Boltzmann equation in r²SCAN gives Mg3SeS2 [Cc, No. 9] a max-to-min anisotropy ratio of the phonon thermal conductivity at 300 K from r²SCAN BTE calculations of 1.21, a κ_lat along the lowest-conductivity axis (T = 300 K, BTE, r²SCAN) of 12.12 W/m-K, an average phonon linewidth-to-frequency ratio at 300 K from the Boltzmann transport equation with r2SCAN of 0.69 % and a directionally averaged lattice thermal conductivity κ_L at 300 K from the r2SCAN phonon BTE of 13.45 W/m-K.

HSE gives Mg2CdS3 [Fdd2, No. 43] a calculated direct gap E_g^dir of 3.57 eV and a calculated fundamental gap including spin–orbit effects of 3.55 eV.

r²SCAN gives ZnCr2Te4 [Fd-3m, No. 227] a mean absorption cross section per unit volume of a small sphere in water at wavelengths from 400 to 700 nm of 10.7 μm² per μm³.

r²SCAN gives Zr3Al2O(110) [P4/mbm, No. 127] a specific surface energy of 1.48 J/m².

r²SCAN+rVV10 predicts that SiSe2 [P42/nmc, No. 137] has a crystallographic density D_x of 4.21 g/cm3, an energy relative to competing phases of 55 meV/atom and a cohesive energy of the solid of 3.86 eV atom⁻¹. When SiSe2 (Ibam) is measured, the density is 3.65 g/cm³. When SiSe2 (phase not stated) is measured, the cohesive energy is 3.61 eV per atom (heats of formation).

r²SCAN, for the best-conducting or the mean polarisation predicts that TaNi2Rh [Amm2] (remark: above a zero of ε1 at 0.23 eV that is too damped to count) has a lowest plasmon resonance energy (max-conductivity or avg. polarization) of 15.52 eV.

r²SCAN+rVV10 gives ZrGeTe4(010) [Cmc21, No. 36] an ionisation energy of 4.89 eV.

r²SCAN predicts that Cu2ZnSnS4 [Pc] has a K_0 of 76 GPa. Measurements on Cu2ZnSnS4 (ordered kesterite, I-4) find a bulk modulus of 74 GPa (300 K, high-pressure powder XRD).

r²SCAN predicts that Ba4Nb25O40 [P2/m] has a ratio of the second-largest to the largest principal plasma energy of 0.79, a total solar absorptance of a smooth, flat surface of 66 %, a visible light transmittance of a film 10 nm thick of 40 %, a −ε_1/ε_2 at 633 nm of 0.00, a reflectivity at 633 nm of 37 % and a reflectivity difference ΔR between polarisations at λ = 633 nm of 18 points.

r²SCAN+U predicts that ZrV2O7 [Pa-3] has a net spin moment of 0.00 μ_B/atom.

HSE06+D3 gives AgZn2InTe4 [I-42m] a mean atomic volume of 29.9 Å³ per atom.

Boltzmann equation in r²SCAN predicts that Rh2UO6 [P42/mnm] has a max-to-min anisotropy ratio of the phonon thermal conductivity at 300 K from r²SCAN BTE calculations of 1.12, a κ_lat along the lowest-conductivity axis (T = 300 K, BTE, r²SCAN) of 21.03 W/m-K, a mean relative phonon linewidth at 300 K (r2SCAN) of 0.7 % and a directionally averaged lattice thermal conductivity κ_L at 300 K from the r2SCAN phonon BTE of 21.86 W/m-K.

HSE gives Dy12Ge5S28 [P1, No. 1] (remark: 4f levels left out) a calculated fundamental gap including spin–orbit effects of 1.99 eV.

r²SCAN gives LiLa2RuO6 [P21/c] a crystallographic density D_x of 6.51 g/cm3, an energy relative to competing phases of -50 meV/atom and a cohesive energy of the solid of 5.99 eV atom⁻¹.

an optimally tuned hybrid (PBE-based) gives CuZn2GaTe4 [I-42m] a tuned short-range exact-exchange mixing parameter of 29.9 % and a spatial spread of the Wannier orbital on which the hybrid functional is tuned of 7.00 Å².

r²SCAN gives Fe7Ni5 [P4/mmm, No. 123] a ratio of the second-largest to the largest principal plasma energy of 1, a total solar absorptance of a smooth, flat surface of 35 %, a visible light transmittance of a film 10 nm thick of 18 %, a −ε_1/ε_2 at 633 nm of 0.14, a reflectivity at 633 nm of 61 % and a reflectivity difference ΔR between polarisations at λ = 633 nm of 7 points.